Simulation summary

TiRu2Ni (P4/mmm) by PBEsol → volume 12.9 Å³ per atom
LaCo2Ge2 (I4/mmm) by optB88-vdW → volume 17.5 Å³ per atom
Cs2MgBr4 (I4/mmm) by PBEsol → volume 35.7 Å³ per atom
ordered MgSe0.2Te0.8 (I-4m2), (001)-plane biaxial strain: -2% by PBEsol+D3 → volume 31.2 Å³ per atom
LaNiPdAs2 (I-4m2), (110)-plane biaxial strain: +0.5% by HSE06 → volume 18.3 Å³ per atom
LaFe2Al (R-3m) by PBEsol → volume 18.6 Å³ per atom
InAl3N2As2 (Cm) by MACE-MPA-0 (machine-learned potential) → volume 17.4 Å³ per atom
CeHCl2 (P63/mmc) by HSE06+D3(BJ) → volume 21.0 Å³ per atom
Ru2NiGa (P4/mmm) by HSE06 → volume 12.6 Å³ per atom
Mg3BN3 (P4/mmm), uniaxially strained by -2.4% along [001] by MS0 → volume 10.4 Å³ per atom [experiment: unstrained Mg3BN3 (P63/mmc): volume = 12.46 Å³/atom (diffraction)]
MgPb2I6 (C2/m), uniaxially strained by -1.5% along [010] by r²SCAN+D3(BJ) → volume 40.3 Å³ per atom
SrAlSi (P4/nmm) by PET-OMat-S (machine-learned potential) (remark: doubtful: it relaxed to a cell whose proportions differ from the given one's by over 8%) → volume 23.7 Å³ per atom
SO2 (Ima2) by PBEsol → volume 23.9 Å³ per atom [experiment: SO2 (Aea2): volume = 18.45 Å³/atom (143 K, diffraction)]
GaAl3P2Sb2 (P-4m2) by r²SCAN → volume 24.5 Å³ per atom
rock-salt YN (Fm-3m), +3% uniaxial strain along [001] by optB88-vdW → volume 14.9 Å³ per atom [experiment: unstrained YN (Fm-3m): volume = 14.50 Å³/atom (diffraction)]
Ba2CaF6 (Immm) by optB88-vdW → volume 18.1 Å³ per atom